Simulation summary

Within vdW-DF3-opt2, a lead dopant on a magnesium site in MgPt2 (space group I41/amd, #141) (1 out of 8) (remark: doubtful: it includes the strain energy of another functional's geometry) is found to have a substitution energy of 1.90 eV.
Within r2SCAN+D3(BJ), Y2OIBr (space group C2/m, #12) is found to have a formation energy of -2.51 eV per atom.
Within rev-vdW-DF2, a neutral aluminum vacancy (13-fold site) in Ir3Al4 (space group R-3m, #166) (Al-rich case, periodic cell with 28 atoms) (remark: doubtful: it includes the strain energy of another functional's geometry) is found to have a formation energy of 3.39 eV.
Ti9MnGe7 (space group P-31m, #162) (distant dopant pair) was studied in HSE06 hybrid DFT, where its density of states within about 0.4 eV of the Fermi level equals 0.435 states/eV per atom, its spin polarisation near the Fermi level equals -4.20 %, its net spin moment of the cell equals 5.33 μB and its largest spin moment on one atom equals 3.861 μB.
SrCu2Si2 (space group I4/mmm, #139) was studied in DFT-LDA, where its density of states within about 0.4 eV of the Fermi level equals 0.338 states/eV per atom.
Within r2SCAN-L, a lithium dopant on an iron site in full-Heusler Co2FeSi (1 out of 8) is found to have a density of states within about 0.4 eV of the Fermi level of 0.491 states/eV per atom, a net spin moment of the cell of 40.72 μB and a largest spin moment on one atom of 2.906 μB.
Within r2SCAN meta-GGA, a platinum dopant on a copper site in Ca3Cu2 (space group P4/mbm, #127) (1 out of 12) is found to have a density of states within about 0.4 eV of the Fermi level of 0.627 states/eV per atom.
BaAl2O4 (space group P6322) was studied in DD-r2SCANH, where its calculated widest gap near the Fermi level equals 7.422 eV and its calculated gap between filled and empty levels equals 7.422 eV. When BaAl2O4 (P63) is measured, the optical gap is 6.5 eV (roughly, at 10 K, by ultraviolet excitation spectroscopy, on a powder).
A vanadium dopant on a molybdenum site (8-fold site) in Ti2Mo3 (space group R-3m, #166) (1 out of 21) was studied in DFT (PBEsol), where its density of states within about 0.4 eV of the Fermi level equals 1.040 states/eV per atom, its spin polarisation near the Fermi level equals -1.16 % and its largest spin moment on one atom equals 0.521 μB.
Within HISS, a (001) slab of LaPdGe2 (space group Cmcm, #63) (8.8 Å thick film) (remark: doubtful: it includes the strain energy of another functional's geometry) is found to have a surface energy of 0.99 J/m².
La5CoAu2 (space group Pbam, #55) was studied in r2SCAN+rVV10, where its volume equals 28.5 Å³ per atom.
A (10-10) slab of CaCu2Ge (space group P63/mmc, #194) (10.7 Å thick film) was studied in HSEsol, where its calculated band gap equals 0.00 eV.
Within r2SCAN meta-GGA, Sn substituting for As (site 4 of 4) in In6AlP3As4 (space group Cm) (1 in 12) is found to have a density of states within about 0.4 eV of the Fermi level of 0.404 states/eV per atom.
Within MACE-MPA-0+D3(BJ) (machine-learned potential), YFBr2 (space group P63/mmc, #194) is found to have a volume of 24.9 Å³ per atom.
ZrTiSi (space group P4/nmm, #129) was studied in r2SCAN meta-GGA, where its formation energy equals -0.82 eV per atom.
γ-CsPbI3 (space group Pnma, #62) was studied in revTPSS (remark: doubtful: it includes the strain energy of another functional's geometry), where its formation energy equals -1.16 eV per atom. Measurements on it find a formation enthalpy of -538.9 kJ/mol (solution calorimetry in DMSO).